| crystal | space group | case | method | remark | result | expt. |
|---|---|---|---|---|---|---|
| SrAgSi3 | I4mm | -1.2% biaxial strain in the (110) plane | HSE06 | - | near-Fermi-level density of states (DOS, window half-width ≈ 0.2 eV) 0.196 states/eV per atom; elastic strain energy 2.316 meV atom⁻¹; average in-plane normal stress (+ tensile, − compressive) -1.576 GPa | - |
| TlInCd2F4Cl2 | I4mm | under 1 GPa pressure | PET-OMat-S (machine-learned potential) | - | lowest zone-center optical phonon frequency (negative if imaginary) 45.09 cm⁻¹ | - |
| ordered Ga0.6In0.4As0.8Sb0.2 | Cm | - | HSE06 | - | calculated energy band gap 0.61 eV | - |
| AgSbSn | I4mm | - | PBEsol | - | ρ × λ parallel to the c axis 13.49 10⁻¹⁶ Ω m² | - |
| Zr2PdAl3 | R-3m | uniaxial strain ∥ [1-100]: +1.5% | EAM (force field) | doubtful: it relaxed to a cell whose proportions differ from the given one's by over 8%; without LO-TO splitting | highest-frequency Γ mode without LO–TO splitting 384 cm⁻¹ | - |
| rock-salt RbH | - | - | LDA | - | average volume per atom 24.3 Å³/atom | volume 27.50 Å³/atom (diffraction) |
| GeSi5C6 | P31m | - | r2SCAN | - | mass per unit volume 3.727 g/cc; nearest-neighbor distance averaged over all atoms 1.890 Å; a 5.367 Å; lattice constant c 5.092 Å; average distance from the Ge site to its 4 nearest neighbors 1.971 Å | - |
| AuPb | P21/m | - | PBEsol | - | average volume per atom 23.4 Å³/atom | - |
| VSe2 | P63/mmc | cell parameters taken from VS2 | r2SCAN+rVV10 | - | magnetization M 0.31 Bohr magnetons per atom | - |
| TaAu | P4/nmm | - | PET-OMAD-S (machine-learned potential) | - | average volume per atom 17.2 Å³/atom | - |
| YNb2Ru3 | P4/mmm | - | PET-OMat-S (machine-learned potential) | - | lowest zone-center optical phonon frequency (negative if imaginary) 69.64 cm⁻¹ | - |
| Rb2LuGaBr6 | R-3 | - | r2SCAN | - | average volume per atom 36.2 Å³/atom | - |